With r2SCAN, we obtain for SrBiFeTiO6 (space group Pc) an atomic volume of 12.3 Å3/atom.
Calculations on Rb3CsTe3S3 (space group P1) with r²SCAN+rVV10 yield an atomic volume of 35.1 Å3/atom.
Calculations on BiTlNaK (space group F-43m) with r²SCAN+rVV10 yield an atomic volume of 31.3 Å3/atom.
With r2SCAN, we obtain for TiVC2 (space group P4/mmm) an atomic volume of 9.5 Å3/atom.
With HSE06, we obtain for InSi8P (space group R3m) an atomic volume of 21.1 Å3/atom.
Calculations on Ta3SeS8 (space group P21/m) with r²SCAN+D3 yield an atomic volume of 18.3 Å3/atom.
Calculations on Ni5Mg8O14 (space group P-1) with r²SCAN+U yield an atomic volume of 9.4 Å3/atom.
With rev-vdW-DF2, we obtain for Bi2Y3Ca3Se4 (space group P-3m1) an atomic volume of 27.1 Å3/atom.
Calculations on In4TeSe2 (space group Pnnm) with r²SCAN+rVV10 yield an atomic volume of 29.4 Å3/atom.
Calculations on GeTe (germanium telluride) (space group P63mc) with r²SCAN+rVV10 yield an atomic volume of 28.0 Å3/atom. Measurements on GeTe (Fm-3m) find a volume of 27.27 Å³/atom (diffraction).
With r2SCAN, we obtain for K4Ga4Ge12Si7 (space group P-43n) an atomic volume of 22.2 Å3/atom.
Calculations on Sn2BaTeSe2 (space group P-3m1) with r²SCAN+rVV10 yield an atomic volume of 31.7 Å3/atom.
Calculations on AlGaN2 (space group Pna21) with r²SCAN+rVV10 yield an atomic volume of 10.8 Å3/atom.
Calculations on Li6GeSbSe2 (space group I4/mmm) with vdW-DF3-opt2 yield an atomic volume of 18.4 Å3/atom.
With r²SCAN+U, we obtain for Co2V2O7 (cobalt pyrovanadate) (space group P-1) an atomic volume of 12.1 Å3/atom. When Co2V2O7 (P21/c) is measured, the volume is 11.71 Å³/atom (diffraction).
Calculations on tetragonal zirconium dioxide with r2SCAN yield an atomic volume of 11.3 Å3/atom. Measurements on it find a volume of 11.16 Å³/atom (diffraction).